| Crystal | Symmetry | System | experimental value | Functional | Work function [eV] |
|---|---|---|---|---|---|
| LiFeAs | P4/nmm | (100) surface, 7.6 Å film | - | revPBE | 3.76 |
| PdAu | - | (110) film, about 10 Å thick ({100} on the underlying cubic axes) | - | PBEsol | 5.46 |
| (112̄0) AuInNiSn surface | P3m1, #156 | d_slab = 4.1 Å | - | PBE | 4.27 |
| dhcp Pd | P63/mmc | (0001) surface, 15.8 Å film | Pd (Fm-3m): work function = 5.12 eV (given as chemical potential of solid metal) | optB88-vdW | 5.54 |
| (112̄0) CGeSi₂ surface | R3m, #160 | d_slab = 10.0 Å | - | PBE | 4.45 |
| (100) CrB-type nickel monoboride surface | - | d_slab = 8.7 Å | - | PBEsol | 5.04 |
| NbSe₂ (niobium diselenide) | P6₃/mmc, #194 | free-standing 2D crystal, 3L | NbSe2 (P63/mmc): work function = 5.9 eV | PBE | 5.61 |
| HfTe₂ (hafnium ditelluride) | P3̄m1, #164 | free-standing 2D crystal, 2L | - | r²SCAN | 4.84 |